Calculated properties

At the AFQMC level, Au3As (Pm-3m, #221) shows a cohesive energy of 2.811 eV/atom.
According to DFT-PBEsol, VPd (P4/mmm, #123) has a density of states within about 0.2 eV of the Fermi level of 0.921 states/eV per atom, a mean Fermi velocity of 3.868 10⁵ m/s, a shear modulus (Hill average) of 108.3 GPa, a Young's modulus (Hill average) of 279.7 GPa, an elastic constant C11 of 443.2 GPa and an elastic constant C12 of 72.27 GPa.
At the DFT-PBEsol level, Sc3In2N5 (R-3m, #166) shows an elastic constant C13 of 101.8 GPa, an elastic constant C33 of 374.1 GPa, an elastic constant C44 of 95.00 GPa, a Poisson's ratio (Hill average) of 0.252, a longitudinal speed of sound in a polycrystal of 7.621 km/s and a transverse speed of sound in a polycrystal of 4.389 km/s.
According to DFT (r2SCAN), CsLiMnTe2 (I-4m2, #119) ((001) biaxial strain, ε∥ = +1.6%, ε⊥ = 0) (remark: not the ground state) has a largest spin moment on one atom of 4.572 μB, an energy relative to the unstrained cell of 2.698 meV/atom and a mean in-plane stress, positive in tension of 0.787 GPa.
At the DFT (LDA) level, LaNi4Zn (Cmmm, #65) (cell parameters taken from LaPd4Zn) shows a density of states within about 0.2 eV of the Fermi level of 0.795 states/eV per atom.
According to SevenNet-l3i5 (machine-learned potential), Ba2Al3Ag (R-3m, #166) has a bulk modulus of 42 GPa.
According to TM, 3R-TaSe2 ([1-100], [11-20] shear strain component = +1.5%) has a calculated band gap of 0.00 eV. When unstrained TaSe2 (R3m) is measured, the band gap is 0 eV (a metal, no gap).
At the M06 level, MgSiO3 (R3c) (at 6 GPa) shows a calculated band gap of 8.87 eV. When MgSiO3 (enstatite, Pbca) at ambient pressure is measured, the band gap is 8.8 eV (300 K, normal-incidence specular reflectance).
At the DFT-PBEsol level, Li2ZnI4 (Cmmm, #65) shows a calculated smallest direct gap of 1.972 eV.
At the DFT-PBEsol level, Ca2ScAg3 (P4/mmm, #123) shows an elastic constant C33 of 78.90 GPa, an elastic constant C44 of 25.56 GPa, a Drude plasma energy (mean over directions) of 4.849 eV, a Drude plasma energy (in the basal plane) of 5.188 eV, a Drude plasma energy (along c) of 4.085 eV and a resistivity times mean free path, ρλ (mean over directions) of 11.45 10⁻¹⁶ Ω m².
At the PET-OMat-S (machine-learned potential) level, TiIrCoAl (F-43m) shows a bulk modulus of 193 GPa.
At the DFT (r2SCAN) level, In3GaAl2P6 (P-4m2, #115) shows a lowest optical phonon at the zone centre (negative if imaginary) of 56.61 cm⁻¹, a mean lattice thermal conductivity at 300 K of 34.92 W/(m K), a lattice thermal conductivity across the c axis at 300 K of 40.15 W/(m K), a lattice thermal conductivity along the c axis at 300 K of 24.47 W/(m K) and a mean lattice thermal conductivity at 300 K with a single isotope of each element of 35.20 W/(m K).